Crystal & Symmetry & Case & Functional & Remark & Result & observed \\
\hline
CdAgLa & P-62m & - & r2SCAN & - & Allen-Dynes logarithmic average frequency ωln calculated with the r2SCAN functional 8.3 meV; clean-limit London penetration depth (r2SCAN) 76 nm; r2SCAN superconducting coherence length in the clean limit 71 nm; relative width of the superconducting gap distribution on the Fermi surface (r2SCAN functional) 31 %; electron–phonon coupling constant times mean square phonon energy in r2SCAN 73 meV²; thermodynamic critical field Hc at 0 K 47 mT & - \\
nickel diselenide & P-3m1 & - & r²SCAN+rVV10 & - & density 6.65 g/cm³; energy relative to the most stable decomposition products 5 meV per atom; atomisation energy per atom 3.78 eV per atom; total density of states (TDOS) at EF 0.43 per eV per atom & NiSe2 (penroseite, Pa-3): density = 6.7 g/cm³ (from X-ray cell) \\
Zn₂Ni₂Ca & I4/mmm & - & r2SCAN & - & formation energy per atom -0.18 eV per atom & - \\
1T-titanium disulphide & P-3m1 & - & r²SCAN+rVV10 & - & formation energy per atom -1.51 eV per atom & formation enthalpy = -426.9 kJ/mol (powder, combustion calorimetry) \\
beryllium monoxide & P4₂/mnm & - & r²SCAN, quasi-harmonic to first order & - & direction-averaged linear expansion coefficient αL(300 K) computed with the r2SCAN functional 4.6 10⁻⁶/K; r2SCAN average linear TEC in the range 300–1000 K 7.8 10⁻⁶/K; r2SCAN-calculated mean Grüneisen constant at 300 K 0.93 & BeO (P63mc): linear thermal expansion coefficient = 5.5 10⁻⁶/K (polycrystal, 293 K), Grüneisen parameter = 1.27 \\
Cd₂SiS₄ & I-4 & - & r2SCAN & - & calculated bandgap energy 2.49 eV & - \\
lead fluoride iodide & P4/nmm & - & HSE06+D3 & - & net magnetic moment μ 0.00 Bohr magnetons per atom & - \\
Ca2NiRhN2 & Pmmm & - & PBEsol & - & line resistivity at 8 nm linewidth and 300 K (square cross-section) 6.7 μΩ-cm & - \\
copper ditelluride & Pnnm & - & r²SCAN+rVV10 & - & formation energy per atom -0.02 eV per atom & - \\
CuBa₂N₂ & I4/mmm & - & r²SCAN+rVV10 & - & maximum on-site magnetic moment 0.29 Bohr magnetons; Js 0.11 T; abs((N_↑ − N_↓)/(N_↑ + N_↓)) at EF 100 %; energy gain of the FM state over the most stable alternative spin configuration 4 meV per magnetic atom & - \\
SiAsBr & P21/m & - & rev-vdW-DF2 & - & density 3.64 g/cm³; energy relative to the most stable decomposition products 75 meV per atom & - \\
SnIrHf & F-43m & - & r2SCAN & - & net magnetic moment μ 0.00 Bohr magnetons per atom & - \\
TaTlSe₂ & P-6m2 & - & r²SCAN+rVV10 & - & atomic volume 24.5 Å³/atom & - \\
ZnLi₂F₄ & C2/m & - & r²SCAN+rVV10 & without LO-TO splitting & top zone-centre optical mode 583 cm⁻¹ & - \\
beta-LiAl & Fd-3m & - & r²SCAN, for the best-conducting or the mean polarisation & above a zero of ε1 at 0.52 eV that is too damped to count & energy of the first plasmon for the polarisation of highest conductivity or averaged over polarisations 13.58 eV & - \\
KRbCs₂Cl₄ & P4/mmm & - & HSE06 & - & calculated Eg (direct) 6.52 eV & - \\
CdLiCsS₂ & P3m1 & - & r2SCAN & without LO-TO splitting & top zone-centre optical mode 322 cm⁻¹ & - \\
Rb2AgScF6 & R-3 & - & HSE06 & - & calculated Eg (direct) 5.56 eV & - \\
La₃SbO₆ & Cmc2₁ & - & HSE06, of the electrons alone, at long wavelengths & - & refractive index anisotropy (Δn) 0.036; refractive index n 2.006 & - \\
NaKB₁₀C₂ & P4/nmm & - & r²SCAN, of the electrons alone, at long wavelengths & - & refractive index n 2.373; refractive index anisotropy (Δn) 0.083 & - \\
Al₁₁Mo & P-31m & - & PBEsol, Reuss's bound at 300 K & - & bulk modulus in the Reuss approximation at 300 K calculated with the PBEsol functional 91.8 GPa & - \\
LiMgNiSi & F-43m & - & r2SCAN & - & net magnetic moment μ 0.00 Bohr magnetons per atom & - \\
CuMgCa₂Sb₄ & P-4m2 & wavelength: 633, thickness: 10 & PBEsol, for the best-conducting or the mean polarisation & above a zero of ε1 at 2.05 eV that is too damped to count & energy of the first plasmon for the polarisation of highest conductivity or averaged over polarisations 14.20 eV & - \\
anhydrous lithium hydroxide & P4/nmm & - & r2SCAN & - & hole effective mass in the heaviest direction 4.33 m₀; energy separation to the next band at the valence band maximum 0.00 eV; minimum interband spacing to the next-higher band over near-edge electron states 2.42 eV; minimum VB1–VB2 splitting over states near the VBM 0.00 eV; r²SCAN mean in-plane hole mass 3.20 m₀ & - \\